DFT results

rhombohedral AlGaO3 (R3c) by HSE06@PBE -> calculated smallest direct gap 5.763 eV [measured: AlGaO3 (alloy, R-3c): band gap 6.45 eV (film, XPS energy-loss onset)]
tetragonal Mg2SSe2Zn (I-4m2) by PBEsol0 -> calculated smallest direct gap 3.613 eV
Ge3Si7 (Cm), -1% biaxial strain in the (100) plane by PBE0@PBE -> calculated smallest direct gap 2.039 eV
tetragonal Mg2SSe (P-4m2), +3.6% biaxial strain parallel to (001) by GW (G0W0 from PBEsol) -> calculated smallest direct gap 4.044 eV
tetragonal Cs3HI2 (P4/mmm) by GW (G0W0 from PBE) -> calculated smallest direct gap 4.936 eV
monoclinic OS3Zn4 (Cm), +2.4% biaxial strain parallel to (010) by SCAN -> calculated smallest direct gap 0.872 eV
trigonal Br2KTl (P-3m1) by HSE03 -> calculated smallest direct gap 3.943 eV
cubic Sc2O3 (Ia-3), +3.38% shear strain between [001] and [110] by GGA-PBE -> calculated smallest direct gap 3.856 eV [measured: unstrained Sc2O3 (bixbyite, Ia-3): band gap 6.3 eV]